First-principles data

HSE gives Tl2CaUSe4 in P2/m a calculated smallest valence-to-conduction band separation at the same k-point of 2.08 eV.
r²SCAN gives MnTiVSe₄ in #8 a 11 component of the elastic stiffness tensor in Voigt notation of 104 GPa, a 12 component of the elastic stiffness tensor in Voigt notation of 30.7 GPa, a 13 component of the elastic stiffness tensor in Voigt notation of 34.9 GPa, a 22 component of the elastic stiffness tensor in Voigt notation of 122 GPa, a 23 component of the elastic stiffness tensor in Voigt notation of 37.2 GPa and a 33 component of the elastic stiffness tensor in Voigt notation of 113 GPa.
r²SCAN predicts that Ba₂RhTiO₆ in #225 has an electron occupation of the 2p subshell per oxygen atom of 5.1 and an E_F-referenced center of mass of the occupied O 2p partial DOS of -3.04 eV.
HSE predicts that LiMgVF₆ in #102 has a calculated band gap of 3.68 eV.
r²SCAN gives Ac2Mn2O3Se2 in I4/mmm a ΔH_f of -2.53 eV/atom.
r²SCAN predicts that ZnH₂C₄O₄ in #15 has an electron effective mass for density of states calculations of 7.8 mₑ, an effective density of states for electrons at T = 300 K of 5.5e+20 cm^-3, an energy difference between the first and second conduction bands of 0.08 eV, an effective mass (holes) of 10 mₑ, a hole DOS effective mass of 15 mₑ and an effective density of states at the valence band edge at 300 K of 1.4e+21 cm^-3.
r²SCAN predicts that V₄ZnAl in #123 has an interband ε_2 at 0.5 eV of 38, an interband ε_2 at 0.75 eV of 40, an interband ε_2 at 1 eV of 37, an interband ε_2 at 1.25 eV of 30, an interband ε_2 at 1.5 eV of 30 and an interband ε_2 at 2 eV of 27.
r²SCAN gives LaY₂Cu₃ in #123 an interband ε_2 at 0.5 eV of 52, an interband ε_2 at 0.75 eV of 43, an interband ε_2 at 1 eV of 34, an interband ε_2 at 1.25 eV of 17, an interband ε_2 at 1.5 eV of 11 and an interband ε_2 at 2 eV of 8.4.
r²SCAN predicts that Rh₃PuO₆ in #65 has a mean atomic volume of 11.8 A^3/atom.
r²SCAN predicts that Mg4B2S6O25 in P-3 has an elastic shear modulus of 47.8 GPa, a Young's modulus E of 114 GPa, a Poisson's ratio ν of 0.19, a D_calc of 2.82 g/cm³, an incompressibility K of 61.8 GPa and a universal anisotropic index of 0.20.
r²SCAN predicts that C40 NbSi2 in P6222 has an elastic shear modulus of 151 GPa, a Young's modulus E of 356 GPa, a Poisson's ratio ν of 0.18, a D_calc of 5.67 g/cm³, an incompressibility K of 182 GPa and a universal anisotropic index of 0.05. Experiment gives NbSi2 (P6222) a shear modulus of 153.2 GPa (single crystal, resonant ultrasound spectroscopy), a Young's modulus of 362.8 GPa, a Poisson's ratio of 0.183 (single crystal, resonant ultrasound spectroscopy), a density of 5.7 g/cm³ (X-ray) and a bulk modulus of 191.5 GPa (single crystal, resonant ultrasound spectroscopy).
r2SCAN+rVV10 predicts that C₂H₅NaO₆P₂Zn in #14 has a principal component of the electric field gradient at the sodium site of -1.18 ×10²¹ V/m², an asymmetry parameter of the electric field gradient at Na of 0.91, an abs(C_Q) for Na of 2.96 MHz, a highest Na NQR frequency of 1.67 MHz, a principal component of the electric field gradient at the zinc site of 2.48 ×10²¹ V/m² and an asymmetry parameter of the electric field gradient at Zn of 0.62.